DFT results

monoclinic HgCd2Se3 (Cm, #8), neutral Cu_i defect, 30-atom supercell | DFT (r2SCAN) | maximum host-atom displacement 0.265 Å
hexagonal Nb4C2SiGe (11-20) (P-6m2, #187), 8.0 Å thick film | hybrid DFT (HSE06) | density of states within about 0.2 eV of the Fermi energy 0.349 states/eV per atom
tetragonal Hf4MgN5 (I4/m, #87), neutral H_i defect, 30-atom supercell, referenced to the pure elements | revTPSS (remark: doubtful: it includes the strain energy of another functional's geometry) | defect formation energy 1.56 eV
rhombohedral Ni2CoSr (11-20) (R-3m, #166), 6.0 Å thick film | DFT (r2SCAN) | density of states within about 0.2 eV of the Fermi energy 0.866 states/eV per atom | electron spin polarization in an energy window around EF -51.93 % | largest local magnetic moment (spin contribution) 2.058 μB
cubic NiCo3Fe12 (Pm-3m, #221) | DFT-PBEsol | density of states within about 0.4 eV of the Fermi energy 0.830 states/eV per atom | electron spin polarization in an energy window around EF -14.99 % | largest local magnetic moment (spin contribution) 2.559 μB | MAE (positive for easy axis) 0.000 meV/atom | MAE per unit volume (positive for easy-axis anisotropy) 0.000 MJ/m³ | atomic orbital magnetic moment (most magnetic element) 0.046 μB
cubic IrZr3 (Pm-3n, #223) | DFT-PBEsol | average volume per atom 19.1 Å^3/atom; vs measured: IrZr3 (I-42m): volume = 20.59 Å³/atom (diffraction)
hexagonal Sn2CuCo (P-6m2, #187), neutral V_Sn defect (next to 6 Co), 32-atom supercell, referenced to the pure elements | r2SCAN+rVV10 | defect formation energy 3.45 eV
tetragonal Pd3Pt4Sb (I4/mmm, #139) | DFT-PBEsol | bulk modulus B0 225 GPa
La3Pd2CuAl3 (P-62m), (10-10) surface, 6.3 Å film | BLYP | density of states within about 0.2 eV of the Fermi energy 0.632 states/eV per atom
HoCu2In (Fm-3m) | DFT-PBEsol | lattice parameter along the a axis 6.536 Å; vs measured: a = 6.576 Å (diffraction)
zircon-type VBiO4 | DFT (r2SCAN) | lattice parameter along the a axis 7.310 Å | lattice parameter c 6.453 Å; vs measured: a = 7.307, c = 6.466 Å
tetragonal AgCo2S4 (I4_1/amd, #141), Bi_Ag defect, 1 of 4 replaced | DFT (r2SCAN) | substitutional energy 0.47 eV
MgZnGa (C2/m), (010) surface, 8.5 Å film | DFT (r2SCAN) | mean nearest-neighbour (NN) spacing 2.662 Å | slab thickness between the outermost nuclei 6.842 Å | minimum interatomic distance 2.519 Å
filled Re3B-type V3PN | PBEsol+DMFT | largest persistent d-electron local moment in the paramagnet 0.212 μB | largest instantaneous d-electron local moment 1.838 μB | quasiparticle mass enhancement 1/Z 1.311
orthorhombic Al8Cu2IrRu (C222, #21), Pb_Al defect (next to 11 Al, 2 Cu, 1 Ir and 1 Ru), 1 of 24 replaced | HISS | density of states within about 0.4 eV of the Fermi energy 0.286 states/eV per atom
tetragonal AlIr4 (101) (I4/m, #87), 9.7 Å thick film | DFT (r2SCAN) | work function φ 4.89 eV
TaWN2 (Cmc21), (010) surface, 8.7 Å film | BEEF-vdW | computed energy gap 0.00 eV
ULa2O6 (P-3m1), (11-20) surface, 5.9 Å film | HISS+SOC | computed smallest direct gap 4.162 eV
rhombohedral Al6As5Sb (R3, #146), neutral Sb_As defect (site 3 of 3), 48-atom supercell, referenced to the pure elements | MS2 (remark: doubtful: it includes the strain energy of another functional's geometry) | defect formation energy 0.99 eV
tetragonal ZnAu4PdMg2 (P4/mmm, #123), neutral Zn_Mg defect (next to 8 Au and 4 Zn), 32-atom supercell | DFT (r2SCAN) | density of states within about 0.4 eV of the Fermi energy 0.289 states/eV per atom
MoSi2-type PdTi2 (I4/mmm, #139), Ag_Pd defect, 1 of 9 replaced | hybrid DFT (HSE06) | substitutional energy 1.72 eV
triclinic Ga2In2SSe3 (P1, #1), neutral V_Ga defect (site 3 of 4), 32-atom supercell, referenced to the pure elements | DFT (LDA) (remark: doubtful: it includes the strain energy of another functional's geometry) | defect formation energy 2.32 eV
SrMgZn (P-6m2) | DFT (LDA) | density of states within about 0.2 eV of the Fermi energy 0.881 states/eV per atom | ⟨vF⟩ 5.045 10⁵ m/s
CaPtCuGa2 (I-4m2), (100) surface, 8.2 Å film | hybrid DFT (HSE06) (remark: doubtful: it includes the strain energy of another functional's geometry) | surface energy γ 0.90 J m-2